Task: estimate the MS-B86bl result for Ir$_{3}$V (space group Pm$\bar{3}$m).
Answer: N(E) within ~0.2 eV of E$_{F}$ 0.491 states/eV per atom and average electron speed at the Fermi level 5.190 10⁵ m/s

Task: estimate the DFT-PBEsol result for AsCsNa$_{2}$ (space group R3m) (lattice parameters set to CsNa$_{2}$P values).
Answer: N(E) within ~0.2 eV of E$_{F}$ 0.196 states/eV per atom and average electron speed at the Fermi level 1.319 10⁵ m/s

Task: estimate the r2SCAN+rVV10 result for TaNiSi4 (space group R-3m).
Answer: N(E) within ~0.2 eV of E$_{F}$ 0.409 states/eV per atom

Measurements on VAu4 (I4/m) find an ordered moment of 1 μB (for V, pulsed-field magnetization).
Task: estimate the DFT-PBEsol result for VAu4 (space group I4/m) (remark: not the ground state).
Answer: N(E) within ~0.2 eV of E$_{F}$ 0.867 states/eV per atom, electron spin polarization in an energy window around E$_{F}$ 72.25 % and largest atomic spin magnetic moment 1.715 μB